Simulation summary

crystal & symmetry & case & functional & remark & result & expt. \\
\hline
CoNi2Si3 & P4/mmm & - & DFT-HSE06 & - & density of states within about 0.4 eV of the Fermi level 0.251 states/eV per atom & - \\
GeP & R3m & sheet, 2 layers & PBEsol+D3 & - & calculated smallest direct gap 1.684 eV & bulk GeP (C2/m): band gap = 0.9 eV \\
TiSn3S8 & P2/m & - & r²SCAN+D3(BJ) & - & hole mass (harmonic mean over directions) 0.880 m_e & - \\
BaSrCuAsO & Pm & - & DFT-HSE06 & - & volume 23.0 Å³/atom & - \\
Ti2TaCu6 & P6/mmm & (11-20) surface, 10.9 Å film & DFT-r2SCAN & - & density of states within about 0.2 eV of the Fermi level 0.686 states/eV per atom & - \\
TaW5Mo3 & P-1 & Nb substituting for Ta, 1 in 4 & DFT-HSE06 & doubtful: it includes the strain energy of another functional's geometry & substitution energy 0.15 eV & - \\
AuAgSn$_{2}$ intermetallic & P2$_{1}$/m & (010) facet, 4.3 Å thin film & PET-OMat-S (machine-learned potential) & - & surface energy 0.47 J/m2 & - \\
RbK3Sn2I12 & P1 & - & DFT-PBEsol & - & formation energy -1.06 eV/atom & - \\
In$_{5}$AlP$_{3}$Sb$_{3}$ & Cm & Vac$_{\mathrm{P}}$ (q = 0) defect (site 2 of 3), vs. pure elements, 36 atoms/cell & DFT-r2SCAN & doubtful & formation energy 2.16 eV & - \\
MnGa$_{4}$ intermetallic & R$\bar{3}$m & Hf$_{\mathrm{Mn}}$ defect, 1/6 substitution & DFT-r2SCAN & - & density of states within about 0.4 eV of the Fermi level 0.226 states/eV per atom; spin polarisation near the Fermi level 9.55 %; net spin moment of the cell 1.256 μB; largest spin moment on one atom 1.593 μB & - \\
barium bismuth oxyborate (BaBiBO$_{4}$) & C2/m & (001) facet, 12.8 Å thin film & HSE03 & - & ionization energy 5.81 eV & - \\
Gd2BiO2 & I4/mmm & Ce substituting for Gd, 25% Ce & DFT-PBEsol & - & lattice constant a 3.901 Å; lattice constant c 13.12 Å; mean distance from the doped site to its 4 nearest neighbours 2.260 Å; change in volume per atom -1.267 % & - \\